Simulation summary

Formula & Symmetry & Case & Method & Volume per atom [Å^3/atom] & lab value \\
\hline
orthorhombic SrSb2Te4 & Pnma, orthorhombic & - & DFT-r2SCAN & 35 & - \\
triclinic VMoF8 & P-1, triclinic & - & r2SCAN+U+rVV10 & 13 & - \\
monoclinic BaV3NS4 & P2_1/c, monoclinic & - & DFT-r2SCAN & 20 & - \\
triclinic WSe5 & P1, triclinic & - & r2SCAN+rVV10 & 24 & - \\
monoclinic Co2CuGe3 & P2_1/c, monoclinic & - & DFT-r2SCAN & 13 & - \\
triclinic Ni2NbO5 & P-1, triclinic & - & r2SCAN+U & 11 & - \\
rhombohedral AgFe(SeO3)2 & R-3, rhombohedral & - & r2SCAN+U+rVV10 & 13 & AgFe(SeO3)2 (Pna21): volume = 13.95 Å³/atom (diffraction) \\
trigonal BiInNbTe5 & P3, trigonal & - & r2SCAN+rVV10 & 33 & - \\
monoclinic RuNF2 & P2_1/c, monoclinic & - & r2SCAN+rVV10 & 12 & - \\
tetragonal Mn2Sn3Si4 & I4/mmm, tetragonal & - & DFT-r2SCAN & 18 & - \\
triclinic MnNbP2O6 & P-1, triclinic & - & r2SCAN+U+rVV10 & 12 & - \\
orthorhombic Fe2MoO6 & Pbcn, orthorhombic & - & DFT-r2SCAN & 11 & - \\
orthorhombic Ta3Fe6ZnGeSb & Imm2, orthorhombic & - & DFT-r2SCAN & 14 & - \\
Ni & Fm-3m & no spin & DFT-r2SCAN & 10 & Ni (Fm-3m): volume = 10.94 Å³/atom (293 K, diffraction) \\
cubic WCu3 & Fm-3m, cubic & - & DFT-r2SCAN & 13 & - \\
MnCoNi5Al3 & R3m & - & DFT-r2SCAN & 12 & - \\